NbRu₈ intermetallic (space group I4/mmm) was studied in SevenNet-0 (machine-learned potential), where its volume equals 14.6 Å³ per atom.

Within SevenNet-l3i5 (machine-learned potential), the lanthanum aluminum telluride La₂AlTe (space group R3̄m) (remark: doubtful: it relaxed to a cell whose proportions differ from the given one's by over 8%) is found to have a shear modulus (Hill average) of 17.45 GPa, a Young's modulus (Hill average) of 45.96 GPa, an elastic constant C11 of 63.15 GPa, an elastic constant C12 of 23.03 GPa, an elastic constant C13 of 36.93 GPa and an elastic constant C33 of 57.37 GPa.

Within MS2, Rb4HgP2 (space group R-3m) is found to have a calculated band gap of 1.11 eV.

Within GGA-PBEsol, Sr₃Sb₂O₄Te₂ (space group R3̄m) is found to have a calculated smallest direct gap of 1.512 eV.

the cadmium aluminum phosphide Cd₃Al₂P₄ (space group C2/c) was studied in r²SCAN0, where its calculated band gap equals 2.64 eV.

Within r²SCAN+SOC, ZrNbGa4 (space group P6/mmm) is found to have a density of states within about 0.2 eV of the Fermi level of 0.884 states/eV per atom.

Tl2SnCl6 (space group Fm-3m) (+1.5% biaxial strain in the (001) plane) was studied in DFT-LDA, where its volume equals 24.7 Å³ per atom. As measured, unstrained Tl2SnCl6 (Fm-3m) has a volume of 27.53 Å³/atom (diffraction).

the tantalum tin telluride Ta₂SnTe₄ (space group Imm2) was studied in r2SCAN meta-GGA, where its density equals 8.145 g/cm³, its mean distance to the nearest neighbour equals 2.831 Å, its lattice constant a equals 3.708 Å, its lattice constant b equals 16.83 Å, its lattice constant c equals 6.476 Å and its mean distance from the Te site to its first shell of neighbours equals 2.837 Å.